Compound & Symmetry & Case & Theory & Remark & Result & measured \\
\hline
stannite copper zinc germanium selenide & I-42m & - & HSE03 & doubtful & calculated largest gap near E$_{F}$ 0.694 eV & Cu2ZnGeSe4 (phase not stated): band gap = 1.63 eV (direct) \\
BaAgBi & P-6m2 & - & r²SCAN & - & mean atomic volume 33.9 Å^3/atom & BaAgBi (P63/mmc): volume = 32.39 Å³/atom (diffraction) \\
K$_{2}$PbSeTe & P2$_{1}$/m & (010)-oriented surface, 6.8 Å thick film & PET-MAD-S 1.6 (machine-learned potential) & - & surface energy 0.26 J m⁻² & - \\
Na$_{2}$MgCoF$_{6}$ & R3 & - & MACE-MPA-0 (machine-learned potential) & - & G$_{VRH}$ 32.10 GPa; E$_{Hill}$ 82.84 GPa; C11 117.2 GPa; C12 49.45 GPa; C13 46.03 GPa; C33 84.06 GPa & - \\
InGa$_{5}$TeSe$_{5}$ & Cm & 2D slab, thickness 1 layer & HSE06+D3 & - & calculated electronic band gap 2.54 eV & - \\
RhGaSe3 & - & neutral Rh vacancy in a sheet, 20-atom cell & SCAN & - & ionization potential (IP) 5.66 eV & - \\
Pb$_{2}$O$_{3}$ (lead sesquioxide) & - & (001) thin film, thickness ≈ 9 Å, Sn substituted for the outermost Pb & r²SCAN & - & conduction band minimum below the vacuum level 4.63 eV & - \\
Au2SnBi & Pmmn & (100) surface, 4.4 Å film & BLYP & - & DOS within ~0.2 eV of E$_{F}$ 0.431 states/eV per atom & - \\
ZrAgGe$_{2}$ & P4/nmm & - & PBEsol & - & DOS within ~0.4 eV of E$_{F}$ 0.396 states/eV per atom & - \\
RuCo$_{2}$Ag & P3m1 & V$_{Ag}^{0}$ center, 36 atoms per supercell & r²SCAN & - & DOS within ~0.4 eV of E$_{F}$ 0.862 states/eV per atom; near-E$_{F}$ spin polarization -26.19 %; total magnetization of the cell 29.94 μB; largest on-site spin moment 1.939 μB & - \\
TiNbFe$_{4}$ & P-3m1 & (10-10)-oriented surface, 12.1 Å thick film & r²SCAN & doubtful & net spin moment 1.19 μ_B/atom & - \\
Fe$_{2}$HfF$_{8}$ & I-42m & (110)-oriented surface, 7.0 Å thick film & HSE06 & - & ionization potential (IP) 7.42 eV & - \\